| compound | space group | system | theory | remark | result | measured |
|---|---|---|---|---|---|---|
| Cs₂Na₃LiAs₂ | Pm, No. 6 | neutral Li-site vacancy (V_Li), 32-atom cell | PBEsol | - | computed widest band gap in the vicinity of the Fermi level 0.351 eV; computed energy gap between occupied and unoccupied states 0.000 eV | - |
| Na₂Ga₂O₂SSe | Pm, No. 6 | - | HISS | - | computed widest band gap in the vicinity of the Fermi level 4.110 eV; computed energy gap between occupied and unoccupied states 4.110 eV | - |
| Ni₂FeTaO₆ | R3, No. 146 | S atom occupying an O lattice site (S_O) (site 1 of 2), 1 in 24 | r²SCAN | - | computed widest band gap in the vicinity of the Fermi level 1.074 eV; computed energy gap between occupied and unoccupied states 1.074 eV | - |
| KGdS₂ | R-3m, No. 166 | N atom occupying a S lattice site (N_S), 7.14% N | HSE06 | - | computed widest band gap in the vicinity of the Fermi level 2.511 eV; computed energy gap between occupied and unoccupied states 0.286 eV; net spin magnetization integrated over the cell 48 μB; largest atomic spin magnetic moment 6.865 μB | KGdS2 (R-3m): band gap 3.76 eV (doped, band edge in photoluminescence excitation) |
| Mg₂Cd₃ZnTe₆ | Cm, No. 8 | Li atom occupying a Mg lattice site (Li_Mg) (site 1 of 2), 25% Li | MGGAC | doubtful: the k-mesh, or the interpolation on it, may be too coarse | computed widest band gap in the vicinity of the Fermi level 2.632 eV | - |
| Al7As4Sb3 | Cm | - | B1WC | - | computed widest band gap in the vicinity of the Fermi level 1.498 eV; computed energy gap between occupied and unoccupied states 1.498 eV | Al7As4Sb3 (alloy, F-43m): band gap 1.64 eV (film, photocurrent spectrum) |
| CdZnSeTe | Cc | Hg substituting for Zn, 1 in 8 | PBEsol0 | - | computed widest band gap in the vicinity of the Fermi level 2.257 eV; computed energy gap between occupied and unoccupied states 2.257 eV | - |
| YScAlInN₄ | P2/m, No. 10 | neutral Sc-site vacancy (V_Sc), 32-atom cell | HSE06 | - | computed widest band gap in the vicinity of the Fermi level 1.461 eV; computed energy gap between occupied and unoccupied states 0.000 eV; net spin magnetization integrated over the cell 3 μB; largest atomic spin magnetic moment 0.349 μB | - |
| AgAlO2 | Pna21 | Na substituting for Ag, 1 in 8 | HSE06 | - | computed widest band gap in the vicinity of the Fermi level 2.539 eV; computed energy gap between occupied and unoccupied states 2.539 eV | AgAlO2 (Pna21): optical gap 2.8 eV (give or take 0.1, at an unstated temperature, by diffuse reflectance, on a powder) |
| clinopyroxene MgGeO₃ | C2/c, No. 15 | Pb atom occupying a Mg lattice site (Pb_Mg) (site 1 of 2), 8.33% Pb | r2SCAN+rVV10+SOC | - | computed widest band gap in the vicinity of the Fermi level 2.075 eV; computed energy gap between occupied and unoccupied states 2.075 eV | undoped MgGeO3 (Pbca): optical gap 5.68 eV (polycrystal, 295 K, diffuse reflectance) |
| KP₂BiS₆ | P2₁, No. 4 | Se atom occupying a S lattice site (Se_S) (site 2 of 6), 1 in 24 | HISS | - | computed widest band gap in the vicinity of the Fermi level 3.540 eV; computed energy gap between occupied and unoccupied states 3.540 eV | undoped KP2BiS6 (P21): band gap 2.3 eV (powder, 295 K, UV-vis diffuse reflectance) |
| Ba₂InSbSe₅ | P2₁, No. 4 | Cl atom occupying a Se lattice site (Cl_Se) (next to 1 In and 2 Sb), 1 in 20 | BEEF-vdW | doubtful: the cells may differ in a second way, such as a distortion that only some of them made, so their differences needn't come from the stated change | computed widest band gap in the vicinity of the Fermi level 0.759 eV; computed energy gap between occupied and unoccupied states 0.000 eV | undoped Ba2InSbSe5 (Cmc21): band gap 1.92 eV (powder) |
| TlZnCl₃ | Cc, No. 9 | I atom occupying a Cl lattice site (I_Cl) (site 2 of 3), 1 in 18 | RS-DDH | - | computed widest band gap in the vicinity of the Fermi level 6.181 eV; computed energy gap between occupied and unoccupied states 6.181 eV | - |
| Mg₂CuAs₂O₈ | P-1, No. 2 | - | DD-r2SCANH | - | computed widest band gap in the vicinity of the Fermi level 6.170 eV; computed energy gap between occupied and unoccupied states 6.170 eV; largest atomic spin magnetic moment 0.815 μB | - |
| SrCaPI | R3m, No. 160 | Br atom occupying an I lattice site (Br_I), 14.3% Br | LDA | - | computed widest band gap in the vicinity of the Fermi level 1.611 eV; computed energy gap between occupied and unoccupied states 1.611 eV | - |
| ordered ZnS₀.₂₅Se₀.₇₅ | Cm, No. 8 | - | evGW0@r2SCAN | - | computed widest band gap in the vicinity of the Fermi level 2.716 eV; computed energy gap between occupied and unoccupied states 2.716 eV | - |